Computed values

Within r2SCAN, PdCu$_3$As in P4/nmm, No. 129 is found to have a volume of 13.4 Å³ per atom.

Ga$_7$NbO$_{12}$ in P$\bar{1}$, No. 2 was studied in r2SCAN, where its volume equals 10.8 Å³ per atom.

Within r²SCAN+rVV10, YLF (LiYF$_4$) is found to have a volume of 11.8 Å³ per atom. In experiments on it, the volume is 11.93 Å³/atom (diffraction).

Within r²SCAN+rVV10, CsLa$_8$Au$_2$Sn$_2$As$_5$Te$_2$ in R$\bar{3}$m, No. 166 is found to have a volume of 31.2 Å³ per atom.

Within r2SCAN, BaBiO$_2$(NO$_3$) in Cm, No. 8 is found to have a volume of 16.7 Å³ per atom.

NaTcO$_2$ in R$\bar{3}$m, No. 166 was studied in r2SCAN, where its volume equals 10.9 Å³ per atom.

PdMoO$_4$ in C2/c, No. 15 was studied in r²SCAN+U, where its volume equals 16.2 Å³ per atom.

NiMoO4 in Cmcm was studied in r²SCAN+U+rVV10, where its volume equals 12.4 Å³ per atom.

Lu$_3$SiC in Cmcm, No. 63 was studied in r2SCAN, where its volume equals 19.9 Å³ per atom.

Within r²SCAN+rVV10, Cs4ZnSe4 in P21/m is found to have a volume of 39.5 Å³ per atom.

Mg$_2$ZnBeTe$_4$ in Cm, No. 8 was studied in r²SCAN+rVV10, where its volume equals 29.2 Å³ per atom.

Within HSEsol, AgMg$_2$GaSe$_4$ in I$\bar{4}$2m, No. 121 is found to have a volume of 25.0 Å³ per atom.

CaLa$_2$Pt$_3$As$_3$ in R$\bar{3}$c, No. 167 was studied in r2SCAN, where its volume equals 22.2 Å³ per atom.

Within r2SCAN, Ta$_5$Nb$_3$C$_4$ in Pm, No. 6 is found to have a volume of 13.9 Å³ per atom.

Cd(OH)Br in P-3m1 was studied in r2SCAN, where its volume equals 17.2 Å³ per atom.

Within r2SCAN, Pb$_3$SnO$_5$ in Pmc2$_1$, No. 26 is found to have a volume of 17.6 Å³ per atom.

Within r2SCAN, In$_2$Al$_3$P$_5$ in Cmc2$_1$, No. 36 is found to have a volume of 22.4 Å³ per atom.

Within r2SCAN, SrPa$_2$O$_6$ in Immm, No. 71 is found to have a volume of 13.6 Å³ per atom.

Within r²SCAN+rVV10, Sr$_2$SnSe$_3$ in C2/m, No. 12 is found to have a volume of 29.5 Å³ per atom.

Bi$_2$Mg$_8$Te$_5$ in I$\bar{4}$m2, No. 119 was studied in r²SCAN+rVV10, where its volume equals 32.5 Å³ per atom.

K$_3$Cu$_2$Au$_{11}$ in C2/m, No. 12 was studied in r2SCAN, where its volume equals 20.6 Å³ per atom.

Within r²SCAN+rVV10, K$_2$CaMg$_5$Sn$_4$Sb$_6$O$_{30}$ in P3, No. 143 is found to have a volume of 12.4 Å³ per atom.

Tl$_6$Ti$_5$Nb$_7$O$_{30}$ in Cm, No. 8 was studied in r2SCAN, where its volume equals 14.9 Å³ per atom.

SrCaAlTaO$_6$ in R3, No. 146 was studied in r2SCAN, where its volume equals 11.5 Å³ per atom.